Simulation summary

| Compound | Space group | Case | Theory | Result | observed |
|---|---|---|---|---|---|
| rhombohedral Al3In4As4P3 | R3m | - | PET-OMAD-S (machine-learned potential) | bulk modulus B0 64 GPa | - |
| ScBiO3 | Cc | - | HSEsol | computed Eg (direct) 3.874 eV | - |
| cubic PbLa | Pm-3m | keeping the LaIn lattice | r²SCAN | DOS near EF (about ±0.2 eV) 1.285 states/eV per atom; average Fermi velocity 4.221 10⁵ m/s; C11 -1.97 GPa; C12 92.35 GPa; C44 -19.08 GPa | - |
| trigonal AgGaS2 (silver thiogallate) | P3m1 | +1.5% uniaxial deformation along [11-20] | LDA | V/N 18 Å^3/atom | unstrained AgGaS2 (I-42d): volume 21.30 Å³/atom (diffraction) |